{"formula": "gadolinium scandium silicide GdScSi", "sg": "I4/mmm", "case": "(100) facet, thickness t = 4.2 Å", "xc": "PBEsol+SOC", "magnetization M [μB per atom]": 2.63}
{"formula": "intermetallic Sr2PdAg", "sg": "P2_1/m", "xc": "HISS", "electronic density of states near the Fermi level (within about 0.2 eV) [states/eV per atom]": 0.409}
{"formula": "Sr6SnGeO2", "sg": "Imm2", "xc": "OFR2", "mixing energy relative to Sr3GeO and Sr3SnO in the Imma structure [meV atom⁻¹]": 7.173}
{"formula": "barium gallium germanide BaGa2Ge2", "sg": "P-3m1", "case": "(10-11) facet, thickness t = 13.4 Å", "xc": "LDA", "vacuum work function [eV]": 3.35}
{"formula": "In4AsSb3", "sg": "I-42m", "xc": "MACE-MPA-0 (machine-learned potential)", "volume [Å^3/atom]": 34.5}
{"formula": "intermetallic Zr2PdAl2", "sg": "P4/mbm", "xc": "EAM (force field)", "lowest optical phonon frequency at Γ (imaginary shown as negative) [cm-1]": -37.97}
{"formula": "palladium indium germanide Pd5InGe", "sg": "P4/mmm", "case": "neutral palladium-on-indium antisite defect, cell size N_atoms = 28", "xc": "r2SCAN-L", "electronic density of states near the Fermi level (within about 0.4 eV) [states/eV per atom]": 0.468}
{"formula": "ScFeC2", "sg": "P4/nmm", "case": "(100) surface, 9.9 Å film", "xc": "SevenNet-0 (machine-learned potential)", "surface energy per unit area [J/m2]": 1.75}
{"formula": "rock-salt PbSe", "case": "tellurium-on-lead substitution, site fraction 1/16", "xc": "TM", "remark": "doubtful", "total spin moment ms of the cell [μ_B]": 0.250, "maximum spin magnetic moment on a single atom [μ_B]": 0.085}
{"formula": "intermetallic La3Pd", "sg": "Pnma", "case": "(100) facet, thickness t = 10.8 Å", "xc": "HISS", "vacuum work function [eV]": 2.92}
{"formula": "CsRb3OBr2", "sg": "Immm", "xc": "PBEsol", "remark": "doubtful: the gap is so narrow that the bands may be inverted", "me* [m0]": 0.37}
{"formula": "Cs2In2As2O", "sg": "C2/m", "xc": "r²SCAN", "mean bond length at the Cs site for 2-fold coordination [angstrom]": 3.259}
{"formula": "YPt2B2C", "sg": "I4/mmm", "case": "nitrogen-on-carbon substitution, 11.1% N substitution", "xc": "r²SCAN", "electronic density of states near the Fermi level (within about 0.4 eV) [states/eV per atom]": 0.293}
{"formula": "intermetallic Au2Al", "sg": "Pnma", "case": "(100) facet, thickness t = 6.8 Å", "xc": "PBEsol", "mean nearest-neighbor separation [angstrom]": 2.569, "distance between the top and bottom atomic planes of the slab [angstrom]": 5.137, "shortest interatomic distance [angstrom]": 2.488}
{"formula": "Ti4Nb3C3N4", "sg": "I4mm", "xc": "vdW-DF", "electronic density of states near the Fermi level (within about 0.4 eV) [states/eV per atom]": 0.413}
{"formula": "monoclinic NiWO4", "xc": "r²SCAN", "remark": "not the ground state", "cell parameter a [angstrom]": 4.583, "cell length b [angstrom]": 5.661, "c lattice constant [angstrom]": 4.903, "experiment": "a = 4.6, b = 5.666, c = 4.912 Å (powder X-ray diffraction, on the paper's own axes)"}
{"formula": "yttrium iridium oxide YIr2O6", "case": "film, in (11-20) orientation,, around 10 Å in thickness, indices relative to the ordered structure's axes, outermost O exchanged for C", "xc": "r²SCAN", "vacuum work function [eV]": 5.46}
{"formula": "InAlSe2", "sg": "Pmn21", "xc": "r²SCAN", "remark": "doubtful: it includes the strain energy of another functional's geometry", "ΔHf [eV per atom]": -0.68}
{"formula": "VSiSb", "sg": "P4/nmm", "case": "molybdenum-on-vanadium substitution, site fraction 1/8", "xc": "optB86b-vdW", "electronic density of states near the Fermi level (within about 0.4 eV) [states/eV per atom]": 0.321}
{"formula": "beryllium hafnium silicide BeHfSi", "sg": "P6_3/mmc", "case": "(11-20) facet, thickness t = 3.7 Å", "xc": "GAM", "vacuum work function [eV]": 4.32}
{"formula": "La2Zr2O5Te2", "sg": "I4/mmm", "case": "(101) facet, thickness t = 8.1 Å", "xc": "HSE06", "mean nearest-neighbor separation [angstrom]": 2.268, "distance between the top and bottom atomic planes of the slab [angstrom]": 7.426, "shortest interatomic distance [angstrom]": 1.916}
{"formula": "titanium zinc oxide Ti3Zn2O", "sg": "P4_132", "case": "aluminum-on-zinc substitution, site fraction 1/8", "xc": "r2SCAN+rVV10", "electronic density of states near the Fermi level (within about 0.4 eV) [states/eV per atom]": 0.782}
{"formula": "chalcopyrite MgSiAs2", "sg": "I-42d", "case": "gold-on-silicon substitution, 10% Au substitution", "xc": "r²SCAN", "remark": "doubtful: the moment doesn't fit the electron count, so bands are partly filled on this k-mesh", "total spin moment ms of the cell [μ_B]": 0.751, "maximum spin magnetic moment on a single atom [μ_B]": 0.098}
{"formula": "intermetallic RuPtNi2", "sg": "P4/mmm", "xc": "LDA", "electronic density of states near the Fermi level (within about 0.2 eV) [states/eV per atom]": 1.137}
{"formula": "Nb3CN2", "sg": "Cmc2_1", "case": "neutral nitrogen-on-carbon antisite defect, cell size N_atoms = 24", "xc": "HSE06", "electronic density of states near the Fermi level (within about 0.4 eV) [states/eV per atom]": 0.263}
{"formula": "manganese aluminum silicide MnAl6Si2", "sg": "P-62m", "case": "(10-10) facet, thickness t = 5.9 Å", "xc": "HSE12s", "magnetization M [μB per atom]": 0.31}
{"formula": "2H-SnS2", "sg": "P-3m1", "case": "sheet, 5 layers", "xc": "rev-vdW-DF2", "direction-averaged hole mass mh (harmonic mean) [m0]": 2.001}
{"formula": "cesium rubidium arsenide CsRbAs3", "sg": "Fmmm", "case": "strontium-on-cesium substitution, site fraction 1/6", "xc": "r²SCAN", "cell parameter a [angstrom]": 9.278, "cell length b [angstrom]": 10.12, "c lattice constant [angstrom]": 15.61, "average bond length at the dopant site (8 nearest neighbors) [angstrom]": 3.544, "per-atom volume change ΔV/V0 [%]": -4.318}
{"formula": "Sr6S5Se", "sg": "C2/m", "xc": "r²SCAN", "volume [Å^3/atom]": 28.1}
{"formula": "CV2", "sg": "P-3m1", "case": "tin-on-vanadium substitution, 16.7% Sn substitution", "xc": "r²SCAN", "remark": "doubtful: the average over energy may be far from the value at the Fermi level itself, and can even change the other way", "electronic density of states near the Fermi level (within about 0.4 eV) [states/eV per atom]": 0.534}
{"formula": "intermetallic Ca3Pd2", "sg": "R-3", "case": "lanthanum-on-calcium substitution (14-fold site), site fraction 1/18", "xc": "SevenNet-0 (machine-learned potential)", "energy of substitution [eV]": -0.18}
{"formula": "SrSiAs2O8", "sg": "C2/m", "xc": "PBEsol", "lowest optical phonon frequency at Γ (imaginary shown as negative) [cm-1]": 34.35}